Calculated properties

1. rutile ruthenium dioxide(001) surface, film thickness 15.5 Å: PBEsol mean distance to the nearest neighbour 1.906 Å, distance between the film's outermost nuclei 13.76 Å, shortest distance between two atoms 1.822 Å
2. orthorhombic TaIrO4 in Pmn2_1, Ti at the Ta position (Ti(Ta)), site fraction 1/4: PBE (remark: doubtful: it includes the strain energy of another functional's geometry) substitution energy -1.42 eV
3. trigonal ordered AlP0.5As0.5(11-20) surface in P3m1, film thickness 11.8 Å: HSE06 ionization energy 5.96 eV
4. monoclinic Bi2Sb2SSe5 in Pm: PBE+D3(BJ) volume 26.8 Å³ per atom
5. orthorhombic Ti3CN2 in Immm: MACE-MPA-0 (machine-learned potential) (remark: without LO-TO splitting) highest zone-center phonon 634 cm⁻¹
6. triclinic ordered SnS1.25Se0.75 in P1, I at the Se position (I(Se)) (site 1 of 3), site fraction 1/6: PBE+D3 (remark: doubtful: it includes the strain energy of another functional's geometry) substitution energy -0.21 eV
7. In2GeSiO7 in Cm, neutral O vacancy (site 5 of 5), 33-atom cell, from the pure elements: PBEsol formation energy 5.24 eV
8. trigonal Y3Si2I(11-20) surface in P-3m1, film thickness 6.2 Å: PET-OMat-S (machine-learned potential) surface energy 1.05 J/m²
9. monoclinic ZrSnTe4 in P2/m, two-dimensional crystal, 2L: r2SCAN+rVV10 work function 5.39 eV
10. monoclinic NiPtCd2Al8 in P2/m, neutral Al vacancy (V(Al)) (next to 3 Cd and 1 Pt), supercell size: 24 atoms: PBEsol mean outward shift of the defect site's first shell of neighbours -0.448 Å, largest shift of a host atom 1.988 Å
11. zincblende silicon carbide, Sb at the Si position (Sb(Si)), site fraction 1/16: PBEsol lattice constant a 4.397 Å, mean distance from the doped site to its 4 nearest neighbours 2.083 Å, change in volume per atom 2.639 %
12. Fe3GaO6 in R3, Cd substituting for Ga, 1 in 4: PBE net spin moment of the cell 19 μB, largest spin moment on one atom 3.795 μB
13. TaC in P3m1, neutral Ta interstitial, 30-atom cell: PBE largest shift of a host atom 0.431 Å
14. ScGaN2 in P3m1, (11-20) surface, 8.4 Å film: r2SCAN surface energy 1.48 J/m²
15. Ga2PAs in C2/m: PBE volume 22.5 Å³ per atom
16. orthorhombic lithium metasilicate in Cmc2_1, neutral interstitial O (O(i)), supercell size: 48 atoms: HSE06@PBE calculated widest gap near the Fermi level 6.507 eV, calculated gap between filled and empty levels 6.507 eV
17. tetragonal PtSi4 in P4/nbm: PET-OMat-S (machine-learned potential) shear modulus (Hill average) 40.01 GPa, Young's modulus (Hill average) 108.6 GPa, elastic constant C11 197.2 GPa, elastic constant C12 73.56 GPa, elastic constant C13 113.8 GPa, elastic constant C33 146.4 GPa
18. Li2TaNbO6 in R3, neutral Ta-on-Li antisite (site 1 of 2), 40-atom cell, from the pure elements: PET-OMat-S+D3(BJ) (machine-learned potential) formation energy 2.52 eV
19. α-sodium disulfide in P-62m: PBEsol mean electronic relative permittivity 3.864, long-wavelength refractive index (mean over directions) 1.966
20. orthorhombic ordered Si0.5Ge0.5 in Ama2: SCAN calculated band gap 0.64 eV; vs expt.: Si0.5Ge0.5 (alloy, amorphous): optical gap = 1.43 eV (film, hydrogenated a-Si,Ge:H, about 50 at.% Ge, magnetron sputtered, Tauc plot)
21. wurtzite InP in P63mc, (10-10) surface, 7.2 Å film: HSE06@PBE calculated band gap 1.83 eV; vs expt.: InP (P63mc): band gap = 1.42 eV (nanostructure, 300 K, photoluminescence)
22. GeSi2C2Sn in Cm: SevenNet-0 (machine-learned potential) (remark: doubtful: it relaxed to a cell whose proportions differ from the given one's by over 8%) formation energy 0.33 eV per atom
23. FeSi-type AuBe: r2SCAN lattice constant a 4.687 Å; vs expt.: a = 4.669 Å (300 K, synchrotron powder XRD)
24. Cd4ZnSe5 in I-4m2: r2SCAN formation energy -0.76 eV per atom
25. beta-cristobalite SiO2 in I-42d, (110) surface, 10.6 Å film: PBEsol electron affinity 4.41 eV; vs expt.: SiO2 (amorphous): electron affinity = 0.9 eV (300 K, approximate)
26. monoclinic Cu3In2AlO6(100) surface in C2/m, film thickness 14.1 Å: SCAN electron affinity 5.52 eV
27. Al2ScGaO6 in Cm: PBE (remark: doubtful) hole mass (harmonic mean over directions) 2.815 m_e
28. NbC in P63/mmc, (0001) surface, 8.9 Å film: PBE surface energy 1.69 J/m²; vs expt.: NbC (Fm-3m): mean surface energy = 2.35 J/m²
29. tetragonal K4IrO4(100) surface in I4/m, film thickness 7.8 Å: MACE-MPA-0+D3(BJ) (machine-learned potential) surface energy 0.66 J/m²
30. trigonal Nb2W3C2N3 in P3m1: PBE (remark: doubtful: it includes the strain energy of another functional's geometry) formation energy -0.47 eV per atom
31. orthorhombic ordered NbW0.5Mo0.5(010) surface in Cmmm, film thickness 4.5 Å: PBEsol mean distance to the nearest neighbour 2.618 Å, distance between the film's outermost nuclei 2.278 Å, shortest distance between two atoms 2.439 Å
32. Heusler VMn2Al in Fm-3m: PBE (remark: doubtful) density of states within about 0.2 eV of the Fermi level 0.730 states/eV per atom, mean Fermi velocity 2.105 10⁵ m/s, spin polarisation near the Fermi level -96.02 %, largest spin moment on one atom 1.421 μB; vs expt.: ordered moment = 1.5 μB (for Mn, give or take 0.3, by neutron diffraction)